Within r²SCAN, B2 ZnMn (Pm-3m) is found to have an E(lowest collinear) − E(noncollinear) of 65.6 meV per magnetic atom, a stabilisation energy of non-collinear magnetic order at fixed crystal structure of 58.6 meV per magnetic atom, an energy gain of noncoplanar order over the lowest coplanar or collinear state of 0.0 meV per magnetic atom, an energy lowering from the trial's own spin structure to the most stable one found, whether collinear or non-collinear of 65.6 meV per magnetic atom, a spin-spin angle θ_ij of the nearest noncollinear pair of 104 degrees and a resultant moment per magnetic site with spin orientations relaxed of 2.29 μB.
a (100)-oriented orthorhombic intermetallic Mn6Co5Ga surface (Cmmm) was studied in r²SCAN, where its work function equals 4.36 eV.
trigonal Ge3Te2Se (P-3m1) was studied in r²SCAN+rVV10, where its bulk modulus K equals 59 GPa.
Within r²SCAN, MgSnO3 (Pm-3m) is found to have a cell volume per atom of 12.6 Å3/atom.
Within r²SCAN+rVV10, a (101)-oriented stannite-type ZnCu2SiTe4 surface is found to have a specific surface energy of 0.56 J/m².
Within G0W0@r²SCAN (with r²SCAN's spin-orbit coupling added), Al2Se3 (Cc) is found to have a computed direct QP gap (G₀W₀+SOC) of 3.55 eV and a lowest direct bandgap relative to the fundamental bandgap (one-shot GW with spin-orbit interaction) of 0.00 eV.
Within r²SCAN, orthorhombic V4GaC2 (vanadium gallium carbide) (Cmcm) (remark: the magnetic order is undecided) is found to have a magnetic moment per atom of 0.00 μ_B/atom.
Within r²SCAN, rhombohedral intermetallic Sc3ZrIr3 (R-3) (non-spin-polarized) is found to have a mass per unit volume of 10.91 g/cm3, an energy of cohesion of 6.49 eV/atom and a D(E_F) of 0.761 per eV per atom.
Within r²SCAN, orthorhombic Li5InCl8 (lithium indium chloride) (Cmmm) is found to have a bulk modulus K of 25 GPa.
Within r²SCAN, orthorhombic MnYO3 is found to have a bulk modulus K of 172 GPa.
Within r²SCAN+U+rVV10, the (311) facet of orthorhombic Ti2SnO6 (titanium tin oxide) (Pbcn) is found to have an ionisation energy of 7.06 eV.
Within r²SCAN+rVV10, orthorhombic KIrP (potassium iridium phosphide) (Cmce) is found to have a cell volume per atom of 24.7 Å3/atom.
tetragonal MgHgSn2P4 (magnesium mercury tin phosphide) (I-4) was studied in r²SCAN, where its computed smallest direct gap equals 0.95 eV.
Experimentally, InP (zincblende, F-43m) has a bulk modulus of 71.1 GPa (300 K, derived from measured elastic constants, ultrasonic wave velocity). WZ InP was studied in r²SCAN, where its bulk modulus K equals 68 GPa.
trigonal intermetallic Fe4CoGa (P3m1) was studied in r²SCAN, where its highest magnetic moment on any atom equals 2.92 μB, its saturation magnetization equals 2.06 T, its abs((N_↑ − N_↓)/(N_↑ + N_↓)) at E_F equals 49 % and its energy advantage of parallel spin alignment over the best alternative arrangement equals 88 meV per magnetic atom.
tetragonal intermetallic Sc2CoIn (P4/mmm) was studied in r²SCAN (remark: the magnetic order is undecided), where its magnetic moment per atom equals 0.25 μ_B/atom.
a (112)-oriented tetragonal intermetallic ErCoIn5 surface (P4/mmm) (non-spin-polarized) was studied in r²SCAN, where its specific surface energy equals 0.88 J/m².
Experimentally, LaAs2 (high-temperature LaAs2 type (above 750 C), C2/c) has a density of 6.389 g/cm³ (B2/b setting, gamma = 135.16 deg, X-ray diffraction). LaAs2 (P21/c) was studied in HSE06, where its computed smallest direct gap equals 1.23 eV, its mass per unit volume equals 6.37 g/cm3 and its energy above the convex hull of competing phases equals -14 meV per atom.
Within AFQMC on cohesion (against r²SCAN), orthorhombic TiGeO4 (Cmmm) is found to have a change in cohesive energy on going from DFT to auxiliary-field QMC of -0.04 eV/atom.
orthorhombic intermetallic ZrIrZn (Cmcm) was studied in r²SCAN, where its magnetic moment per atom equals 0.00 μ_B/atom.
Experimentally, MgGeO3 (R-3) has a bulk modulus of 180 GPa (single crystal, high-pressure single-crystal X-ray diffraction). ilmenite-type MgGeO3 was studied in the RPA on the bulk modulus (on r²SCAN's orbitals), where its RPA bulk modulus equals 193 GPa.
tetragonal intermetallic DyCu4Al8 (I4/mmm) was studied in r²SCAN (remark: 4f moments left out), where its magnetic moment per atom equals 0.00 μ_B/atom.
The (010) facet of monoclinic Ag3P11 (silver phosphide) (Cm) was studied in r²SCAN, where its specific surface energy equals 0.50 J/m².
monoclinic intermetallic WAl4 (Cm) was studied in r²SCAN, where its formation energy equals -0.15 eV/atom.